{"compound": "trigonal Mg3CdZn2O6", "space_group": "No. 156", "system": "+2% biaxial strain in the (0001) plane", "method": "DFT (PBE)", "energy relative to the unstrained cell [meV/atom]": 4.985, "mean in-plane stress, positive in tension [GPa]": 3.071}
{"compound": "Fe2ScIn3S8", "space_group": "R-3m", "system": "-0.75% biaxial strain in the (0001) plane", "method": "SevenNet-l3i5 (machine-learned potential)", "volume [Å³ per atom]": 21.3}
{"compound": "trigonal ZrSiC2", "space_group": "No. 156", "method": "DFT-LDA", "calculated smallest direct gap [eV]": 0.955}
{"compound": "wurtzite InSb", "space_group": "P63mc", "method": "DFT (PBEsol)", "volume [Å³ per atom]": 34.6, "experimental value": "InSb (F-43m): volume = 34.12 Å³/atom (diffraction)"}
{"compound": "tetragonal Sr2HfTiO6", "space_group": "No. 123", "method": "PET-OMAD-S (machine-learned potential)", "remark": "doubtful: the cells may differ in a second way, such as a distortion that only some of them made, so their differences needn't come from the stated change", "volume [Å³ per atom]": 12.8}
{"compound": "orthorhombic InAlPSb", "space_group": "No. 25", "system": "+2% biaxial strain in the (001) plane", "method": "PET-OMat-S (machine-learned potential)", "energy relative to the unstrained cell [meV/atom]": 5.384, "mean in-plane stress, positive in tension [GPa]": 1.532}
{"compound": "tetragonal Mn3Fe3Ni4", "space_group": "No. 123", "method": "MEAM (force field)", "elastic constant C44 [GPa]": 72.35}
{"compound": "tetragonal ordered Ga0.75Al0.25P", "space_group": "No. 115", "method": "DFT (PBE)", "volume [Å³ per atom]": 20.9}